DFT results

Formula & Space group & Case & Functional & Remark & Result & expt. \\
\hline
silicon diselenide (SiSe$_2$) & P2$_1$/c & - & MACE-MPA-0 (machine-learned potential) & - & volume 28.8 Å³ per atom & SiSe2 (Ibam): volume = 28.28 Å³/atom (diffraction) \\
HgPb3Se2Te2 & Cmmm & +2.4% biaxial strain in the (010) plane & vdW-DF2 & - & mean in-plane stress, positive in tension 1.798 GPa & - \\
Fr$_2$ZnCdAs$_2$ & P-6m2 & +1% biaxial strain in the (0001) plane & r2SCAN+D4+SOC & - & energy relative to the unstrained cell 1.999 meV/atom; mean in-plane stress, positive in tension 0.939 GPa & - \\
MgCdC$_2$O$_6$ & R-3 & on the lattice of MgFeC2O6 & PBEsol & - & elastic constant C33 168.2 GPa; elastic constant C44 58.98 GPa; Poisson's ratio (Hill average) 0.343; longitudinal speed of sound in a polycrystal 7.386 km/s; transverse speed of sound in a polycrystal 3.612 km/s; elastic Debye temperature 573.2 K & - \\
FeNi$_5$Al & P4/mmm & - & rev-vdW-DF2 & not the ground state & density of states within about 0.4 eV of the Fermi level 1.185 states/eV per atom; largest spin moment on one atom 2.645 μB & - \\
Mn$_7$CuN$_2$ & P4/mmm & - & LAK & - & density of states within about 0.2 eV of the Fermi level 0.499 states/eV per atom; spin polarisation near the Fermi level -51.02 %; largest spin moment on one atom 3.909 μB & - \\
Cu$_2$CrGeSe$_4$ & I-42m & +3% biaxial strain in the (001) plane & BLYP & - & density of states within about 0.2 eV of the Fermi level 0.346 states/eV per atom; spin polarisation near the Fermi level 78.37 %; largest spin moment on one atom 3.816 μB & - \\
1T-silicon ditelluride & - & -1.2% uniaxial strain along [1-100] & rVV10 & - & volume 28.6 Å³ per atom & - \\
Mg$_3$Y$_4$Fe$_2$ & P2/m & - & HSE06 & doubtful: it relaxed to a cell whose proportions differ from the given one's by over 8% & density of states within about 0.2 eV of the Fermi level 0.532 states/eV per atom; spin polarisation near the Fermi level -0.91 %; largest spin moment on one atom 3.031 μB & - \\
orthorhombic dimolybdenum carbide & - & +1.5% biaxial strain in the (100) plane & MACE-MPA-0 (machine-learned potential) & - & energy relative to the unstrained cell 6.687 meV/atom; mean in-plane stress, positive in tension 5.671 GPa & - \\
W$_7$Ni & Im-3m & - & PBEsol & - & Poisson's ratio (Hill average) 0.313; longitudinal speed of sound in a polycrystal 5.115 km/s; transverse speed of sound in a polycrystal 2.670 km/s; elastic Debye temperature 359.4 K & - \\
Nb$_2$FeNi$_9$ & P4/mmm & - & MACE-MPA-0 (machine-learned potential) & - & volume 12.1 Å³ per atom & - \\
Ti$_2$PSb & P6$_3$/mmc & -1% uniaxial strain along [11-20] & MVS & - & reflectance at 589 nm 43.26 %; refractive index at 589 nm 2.950; extinction coefficient at 589 nm 2.279; refractive index at 193 nm 1.896; extinction coefficient at 193 nm 1.938 & - \\
AsTeCl & - & freestanding sheet & PET-OMat-S (machine-learned potential) & - & mean in-plane Young's modulus of the sheet 38.89 N/m & - \\
Au$_6$PbBi & Pmm2 & - & HSE06 & - & elastic Debye temperature 120.8 K & - \\
Sr$_4$PBiO & I4mm & - & r2SCAN & - & volume 29.5 Å³ per atom & - \\
Ba$_3$Ga$_4$Ge$_2$ & C2/m & - & r2SCAN & - & shortest distance from Ba to its first shell of neighbours 3.528 Å; longest distance from Ba to its first shell of neighbours 3.636 Å & - \\
FeRu$_4$In$_5$ & P4/mmm & at 7.5 GPa & PBEsol+DMFT & - & largest lasting moment of a d shell in the paramagnet 1.897 μB; largest instantaneous moment of a d shell 2.338 μB; mass enhancement of the quasiparticles 2.540 & - \\
Ti$_5$Cu$_3$Pt$_2$ & P3m1 & - & PET-OMat-S (machine-learned potential) & - & volume 15.2 Å³ per atom & - \\
Ti$_3$AuIn$_2$ & P4/mmm & +1.5% biaxial strain in the (001) plane & rSCAN & - & density of states within about 0.2 eV of the Fermi level 0.865 states/eV per atom & - \\
BaAlBO3F2 & P63/m & - & HSE06 & - & lattice constant a 4.889 Å; lattice constant c 9.465 Å; density 4.426 g/cm³; mean distance to the nearest neighbour 1.728 Å; shortest distance from Ba to its first shell of neighbours 2.871 Å; longest distance from Ba to its first shell of neighbours 2.948 Å & a = 4.882, c = 9.398 Å (diffraction) \\
MnFeGe & Pmmn & at 2 GPa & PBEsol & - & volume 12.4 Å³ per atom & - \\
C15 Au$_2$Pb & - & -1.5% biaxial strain in the (001) plane, other dimensions held & PET-OMat-S (machine-learned potential) & without LO-TO splitting & top optical phonon 183 cm⁻¹ & - \\
RuO4 & C2/c & - & SCAN & doubtful & hole mass (harmonic mean over directions) 4.667 m_e & - \\
Y2V2O7 & Fd-3m & at 4.5 GPa & PBEsol+DMFT & - & largest lasting moment of a d shell in the paramagnet 0.978 μB; largest instantaneous moment of a d shell 1.520 μB & - \\
C$_{14}$H$_8$Se$_2$ & Pbca & at 2 GPa & r2SCAN+rVV10 & - & hole mass (harmonic mean over directions) 1.106 m_e & - \\
Hf2FeCo & P4/mmm & - & MACE-MPA-0 (machine-learned potential) & - & energy of formation -0.36 eV per atom & - \\
Zr$_2$CoGe$_2$ & C2/m & at 15 GPa & r2SCAN & - & volume 15.4 Å³ per atom & - \\
Pb4SiGe3 & R3m & - & SevenNet-l3i5 (machine-learned potential) & doubtful: it relaxed to a cell whose proportions differ from the given one's by over 8% & elastic constant C44 3.23 GPa; Poisson's ratio (Hill average) 0.440; longitudinal speed of sound in a polycrystal 2.731 km/s; transverse speed of sound in a polycrystal 0.897 km/s; elastic Debye temperature 95.95 K & - \\
Zr$_3$Ir$_2$Si$_4$ & C2/m & - & PET-OMat-S (machine-learned potential) & - & energy of formation -0.92 eV per atom & - \\
Co$_5$Ni$_4$ & I4/mmm & +2.25% shear strain between [001] and [110] & PBEsol & - & net moment 1.17 μB per atom & - \\
Hf$_2$MoC$_2$N & Imm2 & - & r2SCAN & - & energy of formation -1.00 eV per atom & - \\